Relaxed structures from a DFT study of interstitial As in Sb2Se3 (Pnma)

They can include metastable forms and reference structures, such as a clean host or a free molecule. Learned potentials proposed many of the starting structures, and made any amorphous part.

A periodic cell (1 As, 48 Sb and 72 Se atoms, charge +2, atomic moments summing to 0.6 μB), relaxed in r2SCAN+rVV10:
121
Lattice="0 11.9659 11.609 0 11.9659 -11.609 -12.0115 0 11.609" pbc="T T T"
Se -0.613 10.968 -7.304
Se -0.62 14.922 -7.337
Sb -1.728 12.923 -5.359
Sb -1.735 8.982 -5.332
Sb -6.334 10.978 -3.831
Se -2.524 7.004 -3.532
Se -2.531 10.967 -3.543
Se -2.525 14.894 -3.502
Se -8.519 10.982 -2.243
Sb -0.323 3.002 -2.004
Sb -0.337 6.996 -1.974
Sb -0.367 10.963 -1.954
Sb -0.334 18.927 -1.977
Sb -0.336 14.933 -1.911
Se -5.354 8.977 -1.478
Se -5.347 12.989 -1.455
Se -5.368 16.941 -1.445
Se -1.593 20.926 -0.67
Se -1.519 4.987 -0.636
Se -1.543 8.971 -0.613
Se -1.562 12.952 -0.59
Se -1.542 16.945 -0.618
Sb -7.757 12.956 -0.466
Sb -7.746 8.975 -0.436
Sb -4.264 6.957 0.39
Sb -4.267 10.992 0.407
Sb -4.262 15.019 0.446
Sb -4.277 18.968 0.492
Se -10.53 10.968 0.608
Se -6.62 6.983 1.518
Se -6.631 10.973 1.513
Se -6.625 14.964 1.591
Sb -11.688 13.027 2.097
Se -3.491 4.939 2.234
Se -3.456 8.924 2.191
Se -3.482 12.977 2.261
Se -3.491 17.028 2.269
Se -3.508 20.988 2.253
Se -9.47 9.005 3.521
Se -9.466 12.941 3.532
Se -9.494 16.965 3.549
Sb -5.647 8.888 3.661
Sb -5.722 13.161 3.659
Sb -5.656 4.961 3.834
Sb -5.681 17.042 3.856
Sb -5.67 20.975 3.856
Se -0.622 6.895 4.331
Se -0.643 10.934 4.333
Se -0.644 14.999 4.323
Se -0.609 18.987 4.264
Se -4.226 10.962 4.891
Se -4.463 2.98 5.197
Se -4.479 6.952 5.158
Se -4.512 15.027 5.155
Se -4.458 19.007 5.203
Se -4.471 22.958 5.198
Sb -10.241 6.972 5.339
Sb -10.248 10.965 5.387
Sb -10.266 14.943 5.376
Sb -10.201 18.902 5.375
Sb -1.547 8.722 6.102
Sb -1.768 13.069 6.232
Sb -1.739 17.006 6.261
Se -7.542 0.999 6.443
Sb -1.763 4.865 6.354
Se -7.548 4.98 6.426
Se -7.551 8.977 6.438
Se -7.512 12.946 6.424
Se -7.548 16.978 6.433
Se -7.531 20.964 6.445
As -4.117 9.953 7.062
Se -11.356 5.034 7.287
Se -11.355 8.99 7.303
Se -11.351 12.953 7.289
Se -11.349 16.888 7.312
Sb -6.355 3 7.777
Sb -6.376 7.003 7.756
Sb -6.385 14.937 7.792
Sb -6.355 18.945 7.798
Se -2.498 6.903 8.038
Sb -6.615 10.974 8.038
Se -2.516 15.047 8.036
Se -2.761 11.46 8.292
Se -8.538 2.988 9.347
Se -8.548 6.965 9.36
Se -8.577 14.972 9.35
Se -8.54 18.969 9.353
Se -8.804 10.952 9.514
Sb -0.181 10.962 9.969
Se -5.488 9.01 10.116
Se -5.503 12.93 10.075
Se -5.401 16.946 10.103
Se -1.536 13 10.996
Sb -7.791 5.029 11.111
Sb -7.8 16.932 11.11
Sb -7.829 8.967 11.27
Sb -7.832 12.997 11.252
Sb -4.324 10.979 12.044
Sb -4.291 14.963 12.082
Se -10.476 2.992 12.24
Se -10.478 7.002 12.225
Se -10.501 18.944 12.237
Se -10.531 10.971 12.308
Se -10.507 14.935 12.255
Se -6.675 7.001 13.113
Se -6.71 10.988 13.108
Se -6.684 14.957 13.101
Sb -11.645 4.986 13.522
Sb -11.68 8.979 13.642
Sb -11.66 16.956 13.606
Sb -11.703 12.969 13.661
Sb -11.682 20.881 13.68
Se -3.514 12.958 13.859
Se -9.498 8.959 15.197
Se -9.512 12.96 15.193
Se -9.484 16.94 15.163
Sb -5.672 12.976 15.459
Sb -10.274 10.966 17.01
Sb -10.275 14.946 17.006
Se -11.408 12.975 18.905
Se -11.315 8.963 18.961

A periodic cell (1 As, 24 Sb and 36 Se atoms, charge -3), relaxed in r2SCAN+rVV10:
61
Lattice="0 0 -11.609 0 -11.9659 0 -12.0115 0 0" pbc="T T T"
Se -10.096 -8.289 -11.323
Sb -4.297 -5.021 -11.304
Se -10.208 -4.622 -11.194
Sb -4.38 -1.072 -11.132
Sb -4.071 -9.032 -11.04
Se -10.496 -0.847 -11.048
As -1.129 -9.1 -10.802
Se -6.673 -9.026 -10.062
Se -6.628 -5.009 -10.143
Se -6.854 -1.066 -9.978
Sb -11.773 -6.873 -9.944
Sb -11.555 -2.923 -9.821
Sb -0.15 -11.281 -9.588
Se -3.477 -6.987 -9.353
Se -3.417 -3.031 -9.37
Se -3.613 -11.055 -9.259
Se -9.765 -10.878 -8.21
Se -9.57 -6.932 -8.08
Se -9.531 -2.958 -8.041
Sb -5.839 -10.971 -7.798
Sb -5.658 -6.979 -7.759
Sb -5.6 -3.005 -7.823
Se -0.732 -8.903 -7.221
Se -0.713 -4.97 -7.178
Se -0.742 -1.024 -7.192
Se -4.49 -8.992 -6.467
Sb -10.301 -8.95 -6.352
Se -4.403 -5.003 -6.437
Se -4.542 -0.969 -6.446
Sb -10.281 -5.014 -6.293
Sb -10.335 -0.906 -6.264
Sb -1.772 -2.937 -5.398
Sb -1.767 -10.821 -5.257
Sb -1.721 -6.917 -5.268
Se -7.581 -11.042 -5.169
Se -7.514 -3.122 -5.189
Se -7.437 -7.08 -5.147
Se -11.384 -2.868 -4.354
Se -11.355 -10.927 -4.339
Se -11.314 -6.986 -4.3
Sb -6.243 -9.082 -3.836
Sb -6.23 -5.077 -3.768
Sb -6.436 -1.1 -3.812
Se -2.578 -0.958 -3.564
Se -2.36 -4.899 -3.496
Se -2.433 -8.959 -3.372
Se -8.412 -9.032 -2.288
Se -8.449 -5.069 -2.297
Sb -0.04 -4.781 -2.152
Se -8.597 -1.055 -2.246
Sb -0.446 -0.99 -1.984
Sb -0.17 -8.801 -1.675
Se -5.1 -7.011 -1.65
Se -5.275 -3.036 -1.564
Se -5.368 -11.078 -1.467
Se -1.338 -6.627 -0.731
Se -1.427 -3.064 -0.695
Sb -7.618 -7.12 -0.505
Sb -7.779 -3.102 -0.453
Sb -7.707 -11.034 -0.36
Se -1.944 -11.675 -0.316

A periodic cell (1 As, 24 Sb and 36 Se atoms, charge -3), relaxed in r2SCAN+rVV10 with forces of up to 0.11 eV/Å left:
61
Lattice="0 0 -11.609 0 -11.9659 0 -12.0115 0 0" pbc="T T T"
Sb -3.913 -8.853 -11.362
Se -10.183 -1.268 -11.409
Se -10.419 -8.838 -11.153
Sb -4.335 -5.056 -11.067
Se -10.387 -5.044 -11.102
Sb -4.033 -1.158 -11.109
Se -6.561 -1.245 -10.297
As -5.887 -10.014 -10.073
Sb -11.975 -2.559 -10.085
Se -6.675 -4.96 -9.995
Sb -11.697 -6.949 -9.944
Sb -0.502 -11.559 -9.827
Se -3.119 -11.208 -9.435
Se -3.52 -7.081 -9.372
Se -7.459 -8.447 -9.271
Se -3.373 -3.068 -9.309
Se -9.56 -10.998 -8.116
Se -9.596 -2.872 -8.133
Se -9.646 -6.808 -8.028
Sb -5.811 -6.976 -7.691
Sb -5.625 -3.01 -7.603
Sb -6.19 -10.977 -7.318
Se -0.688 -8.936 -7.268
Se -0.729 -4.906 -7.204
Se -0.681 -0.941 -7.128
Se -4.547 -9.065 -6.539
Se -4.493 -0.855 -6.452
Sb -10.25 -8.961 -6.408
Sb -10.182 -0.927 -6.398
Sb -10.295 -4.788 -6.314
Se -4.278 -4.792 -6.294
Sb -1.693 -6.963 -5.398
Sb -1.732 -10.912 -5.318
Sb -1.793 -3.054 -5.329
Se -7.501 -7.168 -5.244
Se -7.425 -3.212 -5.239
Se -7.524 -11.056 -4.905
Se -11.35 -10.869 -4.261
Se -11.341 -6.928 -4.314
Se -11.371 -2.977 -4.258
Sb -6.27 -5.111 -3.835
Sb -6.268 -8.992 -3.685
Sb -6.111 -1.19 -3.649
Se -2.461 -8.906 -3.473
Se -2.422 -4.981 -3.48
Se -2.47 -0.938 -3.514
Se -8.543 -5.168 -2.393
Se -8.412 -1.186 -2.382
Se -8.472 -9.058 -2.218
Sb -0.124 -0.961 -2.198
Sb -0.128 -4.939 -2.084
Sb -0.162 -8.854 -2.034
Se -5.255 -11.165 -1.693
Se -5.319 -3.192 -1.685
Se -5.392 -7.128 -1.309
Se -1.353 -10.97 -0.771
Se -1.461 -2.883 -0.757
Se -1.454 -6.849 -0.677
Sb -7.795 -3.053 -0.537
Sb -8.096 -7.042 -0.401
Sb -7.503 -11.126 -0.343

A periodic cell (1 As, 24 Sb and 36 Se atoms, charge -1), relaxed in r2SCAN+rVV10 with forces of up to 0.13 eV/Å left:
61
Lattice="0 0 -11.609 0 -11.9659 0 -12.0115 0 0" pbc="T T T"
Se -10.273 -1.719 -11.601
Sb -4.249 -8.943 -11.207
Sb -4.259 -1.013 -11.167
Sb -4.253 -5.001 -11.148
Se -10.342 -8.742 -11.001
Se -10.54 -5.116 -10.991
As -10.078 -11.085 -10.229
Se -6.648 -8.986 -10.182
Se -6.663 -1.038 -10.158
Se -6.626 -5 -10.063
Sb -0.052 -2.617 -10.01
Sb -0.646 -11.56 -9.658
Sb -11.792 -6.971 -9.688
Se -3.653 -10.959 -9.355
Se -3.455 -7 -9.343
Se -3.444 -2.983 -9.346
Se -9.645 -2.878 -8.103
Se -9.575 -6.918 -8.037
Se -9.289 -10.917 -7.921
Sb -5.639 -6.941 -7.774
Sb -5.639 -2.973 -7.772
Sb -5.791 -10.939 -7.679
Se -0.646 -8.968 -7.182
Se -0.7 -4.946 -7.185
Se -0.638 -0.904 -7.036
Se -4.431 -0.944 -6.47
Se -4.453 -8.961 -6.433
Se -4.433 -4.961 -6.429
Sb -10.252 -4.873 -6.364
Sb -10.304 -8.819 -6.158
Sb -10.181 -1.057 -6.228
Sb -1.728 -10.879 -5.288
Sb -1.719 -6.885 -5.332
Sb -1.751 -3.004 -5.251
Se -7.499 -7.034 -5.2
Se -7.435 -3.033 -5.206
Se -7.452 -11.023 -5.108
Se -11.337 -6.917 -4.255
Se -11.333 -2.951 -4.267
Se -11.379 -10.876 -4.144
Sb -6.288 -8.98 -3.819
Sb -6.333 -5.037 -3.788
Sb -6.161 -1.085 -3.844
Se -2.418 -4.963 -3.456
Se -2.528 -0.963 -3.505
Se -2.481 -8.891 -3.419
Se -8.492 -8.977 -2.277
Se -8.55 -5.003 -2.307
Se -8.372 -1.04 -2.344
Sb -0.231 -0.977 -2.144
Sb -0.242 -8.865 -2.049
Sb -0.175 -4.967 -1.772
Se -5.167 -10.971 -1.596
Se -5.215 -3.035 -1.596
Se -5.328 -6.966 -1.501
Se -1.588 -2.903 -0.674
Se -1.367 -10.958 -0.621
Se -1.514 -6.911 -0.555
Sb -7.572 -11.004 -0.538
Sb -7.677 -3.021 -0.533
Sb -7.764 -7.003 -0.446

A periodic cell (1 As, 24 Sb and 36 Se atoms, charge -1), relaxed in r2SCAN+rVV10 with forces of up to 0.10 eV/Å left:
61
Lattice="0 0 -11.609 0 -11.9659 0 -12.0115 0 0" pbc="T T T"
Sb -4.225 -9.054 -11.28
Sb -4.105 -1.027 -11.345
Sb -4.21 -5.029 -11.135
Se -10.393 -8.799 -10.945
Se -10.53 -5.112 -10.835
Se -6.49 -1.035 -10.265
Se -6.606 -9.047 -10.161
Se -6.601 -5.051 -10.081
As -9.463 -0.313 -10.142
Sb -11.808 -3.129 -9.712
Sb -11.522 -10.767 -9.615
Sb -11.758 -7.02 -9.583
Se -3.408 -11.009 -9.434
Se -3.423 -7.036 -9.361
Se -3.434 -3.016 -9.384
Se -9.632 -2.842 -8.063
Sb -5.56 -10.963 -7.856
Se -9.601 -6.942 -7.929
Se -9.524 -10.667 -7.754
Sb -5.603 -6.991 -7.846
Sb -5.614 -2.996 -7.838
Se -0.715 -4.907 -7.224
Se -0.702 -0.851 -7.201
Se -0.683 -8.853 -7.024
Se -4.415 -9.001 -6.452
Se -4.466 -4.975 -6.457
Se -4.419 -1.006 -6.476
Sb -10.303 -4.833 -6.278
Sb -10.34 -0.88 -6.166
Sb -10.298 -8.742 -5.977
Sb -1.791 -10.799 -5.317
Sb -1.807 -6.854 -5.288
Sb -1.806 -2.844 -5.335
Se -7.457 -11.068 -5.166
Se -7.495 -7.085 -5.227
Se -7.511 -3.056 -5.217
Se -11.428 -2.894 -4.263
Se -11.445 -10.899 -4.164
Se -11.461 -6.775 -4.163
Sb -6.382 -5.067 -3.878
Sb -6.237 -1.081 -3.859
Sb -6.342 -9.072 -3.776
Se -2.561 -4.846 -3.492
Se -2.637 -0.928 -3.527
Se -2.521 -8.865 -3.441
Se -8.552 -9.004 -2.279
Se -8.562 -5.037 -2.29
Se -8.416 -1.064 -2.288
Sb -0.415 -0.936 -2.104
Sb -0.317 -8.857 -1.953
Sb -0.401 -4.881 -1.973
Se -5.063 -11.006 -1.659
Se -5.212 -3.08 -1.594
Se -5.339 -7.031 -1.53
Se -1.544 -6.882 -0.567
Sb -7.625 -3.074 -0.551
Se -1.626 -2.929 -0.588
Se -1.326 -10.903 -0.517
Sb -7.723 -7.068 -0.495
Sb -7.623 -11.09 -0.446
Se -10.47 -1.902 -0.022

A periodic cell (48 Sb and 72 Se atoms), relaxed in r2SCAN+rVV10:
120
Lattice="0 11.9659 11.609 0 11.9659 -11.609 -12.0115 0 11.609" pbc="T T T"
Se -0.623 10.945 -7.319
Se -0.626 14.945 -7.31
Sb -1.739 8.944 -5.357
Sb -1.731 12.935 -5.374
Sb -6.367 10.956 -3.809
Se -2.512 10.96 -3.559
Se -2.515 14.923 -3.561
Se -2.525 6.987 -3.54
Se -8.538 10.965 -2.242
Sb -0.359 2.976 -1.979
Sb -0.352 6.973 -1.969
Sb -0.356 10.954 -1.975
Sb -0.357 14.929 -1.983
Sb -0.36 18.916 -1.985
Se -5.372 8.972 -1.493
Se -5.369 12.964 -1.491
Se -5.369 16.955 -1.48
Se -1.533 4.995 -0.61
Se -1.537 8.977 -0.616
Se -1.538 12.946 -0.615
Se -1.537 16.911 -0.622
Se -1.531 20.902 -0.607
Sb -7.753 8.97 -0.443
Sb -7.747 12.956 -0.432
Sb -4.264 6.981 0.445
Sb -4.261 10.979 0.452
Sb -4.266 14.976 0.452
Sb -4.259 18.971 0.451
Se -10.467 10.934 0.637
Se -6.645 6.98 1.499
Se -6.646 10.965 1.498
Se -6.647 14.956 1.503
Sb -11.644 12.943 1.992
Se -3.477 4.99 2.258
Se -3.48 8.977 2.254
Se -3.476 12.964 2.256
Se -3.471 16.951 2.258
Se -3.472 20.945 2.263
Se -9.463 12.948 3.546
Se -9.475 8.931 3.55
Se -9.477 16.959 3.554
Sb -5.649 4.995 3.824
Sb -5.647 8.983 3.822
Sb -5.641 12.972 3.824
Sb -5.637 16.962 3.824
Sb -5.646 20.951 3.826
Se -0.642 6.971 4.328
Se -0.659 10.954 4.349
Se -0.642 18.921 4.326
Se -0.661 14.938 4.358
Se -4.469 3.003 5.19
Se -4.472 6.987 5.185
Se -4.472 10.972 5.188
Se -4.468 14.958 5.191
Se -4.467 18.953 5.189
Se -4.469 22.945 5.189
Sb -10.253 14.936 5.349
Sb -10.266 6.97 5.368
Sb -10.256 10.949 5.353
Sb -10.271 18.919 5.376
Sb -1.739 4.963 6.244
Sb -1.758 8.956 6.275
Sb -1.763 12.954 6.278
Sb -1.752 16.938 6.266
Se -7.543 0.993 6.442
Se -7.549 4.976 6.439
Se -7.549 8.963 6.438
Se -7.546 12.95 6.435
Se -7.544 16.938 6.437
Se -7.543 20.932 6.435
Se -11.382 4.976 7.321
Se -11.366 8.967 7.293
Se -11.353 12.942 7.27
Se -11.369 16.926 7.298
Sb -6.365 2.981 7.802
Sb -6.369 6.965 7.796
Sb -6.372 10.955 7.792
Sb -6.372 14.944 7.799
Sb -6.369 18.934 7.798
Se -2.533 6.941 8.066
Se -2.548 10.94 8.083
Se -2.542 14.956 8.081
Se -8.534 2.993 9.371
Se -8.533 6.977 9.372
Se -8.533 10.958 9.375
Se -8.539 14.95 9.371
Se -8.54 18.942 9.364
Sb -0.372 10.94 9.624
Se -5.363 8.973 10.13
Se -5.366 12.961 10.13
Se -5.37 16.951 10.119
Se -1.531 12.948 11
Sb -7.748 4.974 11.175
Sb -7.745 8.962 11.183
Sb -7.751 12.956 11.176
Sb -7.75 16.948 11.177
Sb -4.26 10.984 12.064
Sb -4.262 14.96 12.061
Se -10.469 2.989 12.246
Se -10.468 6.989 12.253
Se -10.47 10.959 12.258
Se -10.469 14.93 12.253
Se -10.464 18.906 12.25
Se -6.639 6.976 13.122
Se -6.641 10.969 13.12
Se -6.645 14.958 13.11
Sb -11.653 4.983 13.598
Sb -11.655 8.97 13.613
Sb -11.655 12.948 13.611
Sb -11.658 16.93 13.595
Sb -11.651 20.911 13.596
Se -3.481 12.97 13.871
Se -9.495 8.971 15.19
Se -9.496 12.944 15.195
Se -9.498 16.917 15.186
Sb -5.648 12.976 15.445
Sb -10.284 10.952 16.995
Sb -10.281 14.947 17
Se -11.387 8.95 18.938
Se -11.4 12.947 18.957

A periodic cell (1 As, 48 Sb and 72 Se atoms, charge +1), relaxed in r2SCAN+rVV10:
121
Lattice="0 11.9659 11.609 0 11.9659 -11.609 -12.0115 0 11.609" pbc="T T T"
Sb -0.498 12.132 -10.082
Se -0.623 14.897 -7.399
Se -0.616 10.883 -7.268
Sb -1.746 8.956 -5.372
Sb -1.718 12.913 -5.44
Sb -6.341 10.951 -3.827
Se -2.499 10.955 -3.585
Se -2.489 14.899 -3.616
Se -2.507 7.042 -3.509
Se -8.533 10.968 -2.263
Sb -0.298 3.103 -2.127
Sb -0.35 10.976 -1.995
Sb -0.346 14.906 -2.029
Sb -0.417 18.84 -2.012
Sb -0.357 7.032 -1.891
Se -5.18 12.956 -1.618
Se -5.352 8.973 -1.512
Se -5.267 16.965 -1.543
Se -1.595 20.788 -0.672
Se -1.521 5.062 -0.611
Se -1.557 9.047 -0.587
Se -1.517 12.94 -0.639
Se -1.544 16.826 -0.618
Sb -7.733 8.955 -0.478
Sb -7.56 12.944 -0.541
Sb -4.267 6.975 0.439
Sb -4.212 14.99 0.417
Sb -4.247 18.98 0.443
Sb -4.241 10.972 0.45
Se -10.594 10.509 0.583
As -10.097 13.289 1.311
Se -6.653 6.978 1.489
Se -6.633 10.982 1.488
Se -6.597 14.953 1.471
Se -3.444 12.967 2.241
Se -3.448 16.954 2.248
Se -3.493 4.987 2.252
Se -3.486 8.967 2.254
Se -3.467 20.965 2.263
Se -9.554 8.824 3.541
Se -9.236 13.096 3.528
Se -9.544 17.058 3.58
Sb -5.669 5 3.812
Sb -5.666 8.988 3.801
Sb -5.62 12.973 3.799
Sb -5.616 16.946 3.809
Sb -5.653 20.932 3.805
Se -0.662 7.053 4.386
Se -0.693 10.98 4.419
Se -0.683 14.918 4.429
Se -0.659 18.815 4.403
Se -4.485 2.999 5.177
Se -4.49 6.992 5.17
Se -4.479 10.96 5.177
Se -4.451 14.954 5.194
Se -4.461 18.944 5.18
Se -4.48 22.946 5.182
Sb -10.236 6.905 5.343
Sb -10.304 14.974 5.339
Sb -10.287 10.835 5.429
Sb -10.26 18.938 5.384
Sb -1.75 4.902 6.16
Sb -1.829 8.917 6.281
Sb -1.792 12.965 6.286
Sb -1.773 16.97 6.314
Se -7.528 1.001 6.446
Se -7.535 4.988 6.432
Se -7.565 8.971 6.406
Se -7.553 12.956 6.423
Se -7.552 16.948 6.417
Se -7.542 20.934 6.422
Se -11.305 8.975 7.225
Se -11.339 12.922 7.231
Se -11.377 16.904 7.235
Se -11.404 4.982 7.401
Sb -6.308 2.997 7.781
Sb -6.378 6.98 7.784
Sb -6.388 10.961 7.769
Sb -6.375 14.949 7.777
Sb -6.369 18.937 7.778
Se -2.568 6.853 8.025
Se -2.639 10.928 8.091
Se -2.566 14.957 8.15
Se -8.488 2.993 9.347
Se -8.541 14.946 9.349
Se -8.544 18.946 9.344
Se -8.534 6.978 9.367
Sb -0.395 10.8 9.428
Se -8.545 10.949 9.358
Se -5.359 8.971 10.133
Se -5.362 12.956 10.099
Se -5.36 16.952 10.093
Se -1.537 12.989 10.865
Sb -7.653 4.959 11.143
Sb -7.741 12.948 11.149
Sb -7.745 8.953 11.171
Sb -7.733 16.934 11.154
Sb -4.278 14.967 12.043
Se -10.401 3.569 12.13
Sb -4.286 10.972 12.055
Se -10.443 14.852 12.247
Se -10.465 18.711 12.221
Se -10.519 7.098 12.298
Se -10.457 10.998 12.26
Se -6.623 6.984 13.128
Se -6.655 10.973 13.119
Se -6.661 14.963 13.088
Sb -11.696 9.067 13.609
Sb -11.682 12.929 13.607
Sb -11.676 16.783 13.57
Sb -11.743 20.575 13.571
Sb -11.785 5.168 13.685
Se -3.556 12.997 13.873
Se -9.521 9.022 15.205
Se -9.532 12.935 15.235
Se -9.51 16.831 15.187
Sb -5.718 12.967 15.486
Sb -10.295 10.954 17.013
Sb -10.288 14.925 17.032
Se -11.473 8.964 19.029
Se -11.448 12.937 19.037

A periodic cell (1 As, 24 Sb and 36 Se atoms, atomic moments summing to 0.6 μB), relaxed in r2SCAN+rVV10 with forces of up to 0.19 eV/Å left:
61
Lattice="0 0 -11.609 0 -11.9659 0 -12.0115 0 0" pbc="T T T"
Sb -3.977 -9.007 -11.232
Sb -4.356 -5.047 -11.186
Sb -4.346 -1.027 -11.197
Se -10.533 -4.991 -10.951
Se -10.505 -1.005 -10.981
Se -10.487 -8.979 -10.928
Se -6.585 -9.033 -10.645
Se -6.771 -5.085 -10.224
Se -6.756 -1.026 -10.217
Sb -11.753 -10.98 -9.686
Sb -11.76 -6.969 -9.594
Sb -11.731 -2.989 -9.594
Se -3.529 -10.975 -9.43
Se -3.565 -7.071 -9.406
Se -3.522 -3.054 -9.436
As -7.48 -9.198 -8.478
Se -9.553 -2.964 -8.055
Se -9.614 -11.038 -8.01
Se -9.611 -6.893 -8.007
Sb -5.608 -3.083 -7.667
Sb -5.637 -10.969 -7.555
Sb -5.741 -7.08 -7.602
Se -0.693 -8.944 -7.267
Se -0.708 -4.935 -7.301
Se -0.697 -0.99 -7.234
Se -4.376 -8.957 -6.354
Se -4.389 -5.021 -6.379
Sb -10.345 -8.93 -6.197
Sb -10.332 -4.912 -6.235
Se -4.303 -1.387 -6.208
Sb -10.337 -1.062 -6.177
Se -7.468 -11.062 -5.292
Sb -1.755 -10.907 -5.297
Se -7.512 -7.065 -5.266
Sb -1.759 -6.899 -5.314
Se -7.559 -3.099 -5.274
Sb -1.808 -2.891 -5.292
Se -11.373 -10.939 -4.286
Se -11.366 -6.942 -4.319
Se -11.363 -2.988 -4.211
Sb -6.348 -5.048 -3.866
Sb -6.309 -1.143 -3.907
Sb -6.372 -9.058 -3.777
Se -2.465 -8.923 -3.506
Se -2.533 -4.963 -3.489
Se -2.495 -0.937 -3.477
Se -8.645 -9.049 -2.417
Se -8.604 -5.007 -2.399
Se -8.594 -1.105 -2.412
Sb -0.264 -0.984 -1.974
Sb -0.276 -8.893 -1.944
Sb -0.341 -4.886 -1.941
Se -5.415 -11.068 -1.666
Se -5.468 -7.036 -1.645
Se -5.415 -3.064 -1.561
Sb -7.835 -11.152 -0.649
Se -1.48 -10.889 -0.639
Sb -7.887 -6.969 -0.641
Se -1.528 -6.918 -0.614
Se -1.547 -2.91 -0.609
Sb -7.787 -3.064 -0.484

A periodic cell (1 As, 24 Sb and 36 Se atoms, charge +3), relaxed in r2SCAN+rVV10 with forces of up to 0.14 eV/Å left:
61
Lattice="0 0 -11.609 0 -11.9659 0 -12.0115 0 0" pbc="T T T"
Sb -4.312 -4.984 -11.27
Sb -4.324 -0.979 -11.158
Sb -4.291 -8.984 -11.147
Se -10.461 -9.111 -10.893
Se -10.484 -4.993 -10.902
Se -10.449 -0.863 -10.893
As -8.49 -11.06 -10.264
Se -6.75 -5.007 -10.255
Se -6.713 -8.99 -10.069
Se -6.745 -1.05 -10.021
Sb -11.847 -10.957 -9.502
Sb -11.625 -6.976 -9.486
Sb -11.628 -3.042 -9.452
Se -3.463 -10.983 -9.362
Se -3.551 -6.995 -9.42
Se -3.562 -2.987 -9.43
Se -9.458 -7.001 -7.978
Se -9.452 -2.938 -7.977
Se -9.661 -10.96 -7.869
Sb -5.625 -10.956 -7.771
Sb -5.69 -6.93 -7.763
Sb -5.677 -3.029 -7.735
Se -0.584 -4.961 -7.399
Se -0.665 -8.913 -7.214
Se -0.666 -1.004 -7.191
Se -4.458 -8.9 -6.454
Se -4.404 -4.981 -6.474
Se -4.446 -1.029 -6.45
Sb -10.242 -4.971 -6.254
Sb -10.337 -8.854 -6.053
Sb -10.327 -1.072 -6.054
Sb -1.747 -10.929 -5.375
Se -7.468 -11.033 -5.305
Sb -1.785 -2.974 -5.256
Se -7.523 -6.97 -5.228
Sb -1.799 -6.917 -5.223
Se -7.514 -3.11 -5.234
Se -11.417 -10.941 -4.256
Se -11.384 -6.902 -4.272
Se -11.387 -3.019 -4.261
Sb -6.259 -8.984 -4.034
Sb -6.254 -1.081 -4.033
Sb -6.313 -5.03 -3.807
Se -2.522 -8.92 -3.52
Se -2.519 -0.985 -3.536
Se -2.533 -4.948 -3.423
Se -8.612 -1.103 -2.558
Se -8.602 -8.94 -2.537
Se -8.554 -5.031 -2.3
Sb -0.36 -0.927 -1.98
Sb -0.367 -8.912 -1.935
Sb -0.369 -4.913 -1.8
Se -5.281 -10.994 -1.747
Se -5.397 -7.04 -1.531
Se -5.41 -2.975 -1.525
Sb -7.761 -11.012 -1.258
Se -1.568 -10.909 -0.619
Sb -7.765 -6.99 -0.469
Se -1.536 -6.946 -0.524
Sb -7.805 -3.092 -0.521
Se -1.513 -2.865 -0.527

A periodic cell (1 As, 24 Sb and 36 Se atoms, charge +2, atomic moments summing to 0.6 μB), relaxed in r2SCAN+rVV10 with forces of up to 0.17 eV/Å left:
61
Lattice="0 0 -11.609 0 -11.9659 0 -12.0115 0 0" pbc="T T T"
Sb -4.154 -8.934 -11.239
Sb -4.125 -1.04 -11.245
Se -10.465 -9.014 -10.973
Se -10.459 -5.041 -10.987
Sb -4.138 -4.905 -11.038
Se -10.427 -1.057 -11
Se -6.529 -8.976 -10.084
Se -6.572 -4.933 -10.082
Se -6.537 -1.006 -10.106
Sb -11.679 -11.027 -9.715
Sb -11.671 -7.023 -9.633
Sb -11.627 -3.031 -9.641
Se -3.173 -10.975 -9.526
Se -3.414 -6.963 -9.314
Se -3.418 -2.951 -9.301
Sb -5.467 -11.129 -8.228
Se -9.547 -11.032 -8.045
Se -9.521 -6.997 -8.039
Se -9.485 -3.016 -8.036
Sb -5.646 -6.817 -7.898
Sb -5.669 -2.952 -7.705
Se -0.73 -8.983 -7.352
Se -0.645 -4.99 -7.279
Se -0.656 -1.005 -7.288
As -7.174 -9.639 -6.695
Se -4.745 -8.997 -6.465
Se -4.459 -4.921 -6.402
Se -4.544 -0.92 -6.422
Sb -10.391 -8.989 -6.273
Sb -10.272 -5.015 -6.242
Sb -10.289 -1.044 -6.243
Sb -1.782 -10.985 -5.374
Sb -1.788 -6.947 -5.36
Sb -1.74 -2.992 -5.382
Se -7.523 -7.025 -5.069
Se -7.499 -3.023 -5.148
Se -7.693 -10.964 -4.776
Se -11.425 -10.968 -4.314
Se -11.413 -6.993 -4.33
Se -11.386 -3.014 -4.3
Sb -6.287 -5.016 -3.872
Sb -6.235 -1.126 -3.76
Se -2.55 -8.966 -3.553
Se -2.503 -0.999 -3.554
Se -2.519 -4.982 -3.546
Sb -6.306 -8.862 -3.385
Se -8.47 -0.984 -2.255
Se -8.503 -4.988 -2.241
Se -8.551 -8.923 -2.073
Sb -0.371 -8.936 -2.035
Sb -0.358 -4.972 -1.981
Sb -0.305 -0.993 -2.042
Se -5.374 -6.961 -1.466
Se -5.312 -2.988 -1.501
Se -5.336 -10.95 -1.446
Se -1.48 -10.962 -0.66
Se -1.541 -6.953 -0.616
Se -1.503 -2.954 -0.621
Sb -7.741 -3.024 -0.539
Sb -7.719 -10.99 -0.328
Sb -7.755 -6.904 -0.326
